Computed values

According to DFT (PBEsol), TiSi3O8 (space group C222) has a formation energy of -2.79 eV per atom.
According to DFT-LDA, HfNb3Si4 (space group Pm) has a formation energy of -0.69 eV per atom.
According to DFT (PBEsol), ZrSiC2 (space group P3m1) has a formation energy of -0.03 eV per atom.
At the r2SCAN+rVV10 level, Hf2Ti3O10 (space group R-3m) (remark: doubtful: it includes the strain energy of another functional's geometry) shows a formation energy of -3.45 eV per atom.
At the DFT (PBE) level, Li2ScBiS4 (space group C2/m) shows a formation energy of -1.25 eV per atom.
According to r2SCAN meta-GGA, Mo2S3Te (space group P3m1) (remark: doubtful: it includes the strain energy of another functional's geometry) has a formation energy of -0.74 eV per atom.
According to PBE+D3(BJ), InB3N3P (space group P3m1) has a formation energy of 0.35 eV per atom.
At the DFT (PBEsol) level, Nb2TiVO8 (space group C2/m) shows a formation energy of -2.79 eV per atom.
At the PBE+D3(BJ) level, Bi2O2BrI (space group P4mm) shows a formation energy of -1.25 eV per atom.
According to SevenNet-l3i5 (machine-learned potential), Cs2TlBiCl6 (space group Fm-3m) has a formation energy of -1.49 eV per atom.
According to DFT (PBE), Ba2SrHf3O9 (space group Cmmm) has a formation energy of -3.40 eV per atom.
At the rev-vdW-DF2 level, monoclinic indium monoselenide shows a formation energy of -0.49 eV per atom. In the lab, InSe (R3m) shows a formation enthalpy of -118 kJ/mol (at 298 K).
At the PET-OMat-S (machine-learned potential) level, Mo2SiN (space group P4/mmm) shows a formation energy of 0.44 eV per atom.
At the DFT (PBE) level, Ga2AlBP4 (space group Pm) shows a formation energy of -0.31 eV per atom.
At the PET-MAD-S 1.6+D3(BJ) (machine-learned potential) level, Al3PAs2 (space group P3m1) shows a formation energy of -0.63 eV per atom.
According to rev-vdW-DF2, PbSnO2 (space group P4mm) has a formation energy of -1.36 eV per atom.
At the PET-MAD-S 1.6 (machine-learned potential) level, Ta4CN (space group P312) shows a formation energy of -0.87 eV per atom.
At the PBE+D3(BJ) level, AgInOTe (space group P3m1) (remark: doubtful: it includes the strain energy of another functional's geometry) shows a formation energy of -0.36 eV per atom.
According to DFT (PBE), Ag5Hg (space group P3m1) has a formation energy of 0.04 eV per atom.
At the MACE-MPA-0 (machine-learned potential) level, CuIn (space group R-3m) shows a formation energy of 0.17 eV per atom.
According to MACE-MPA-0 (machine-learned potential), CdMnTe2 (space group R3m) (remark: not the ground state) has a formation energy of -0.32 eV per atom.
According to MACE-MPA-0 (machine-learned potential), L12 Fe3Ni (space group Pm-3m) has a formation energy of 0.04 eV per atom.
At the rSCAN level, KBe2BO3F2 (space group R32) (initial space group R32) (remark: doubtful: it includes the strain energy of another functional's geometry) shows a formation energy of -3.09 eV per atom.
According to MACE-MPA-0 (machine-learned potential), Ti3AlC (space group Pm-3m) has a formation energy of -0.62 eV per atom.
According to DFT (PBE), V3InO6 (space group R3) has a formation energy of -1.90 eV per atom.
According to rSCAN, Mg2GeSiN4 (space group Pc) (remark: doubtful: it includes the strain energy of another functional's geometry) has a formation energy of -1.09 eV per atom.
According to DFT (PBE), Hf2ZrC3 (space group P-3m1) has a formation energy of -0.97 eV per atom.
According to PBE+U, V2OsO6 (space group P4_2/mnm) has a formation energy of -2.08 eV per atom.
At the revPBE level, CoNiPI (space group P3m1) (remark: doubtful: it relaxed to a cell whose proportions differ from the given one's by over 8%) shows a formation energy of 0.15 eV per atom.
According to WC, Sr2CrCoO6 (space group P4/mmm) (remark: doubtful: it includes the strain energy of another functional's geometry) has a formation energy of -2.26 eV per atom.
At the DFT (PBEsol) level, GeSi2 (space group P3m1) (remark: doubtful: it includes the strain energy of another functional's geometry) shows a formation energy of 0.03 eV per atom.
At the r2SCAN meta-GGA level, Fe2PtPd (space group Pmmm) (remark: doubtful: it includes the strain energy of another functional's geometry) shows a formation energy of -0.22 eV per atom.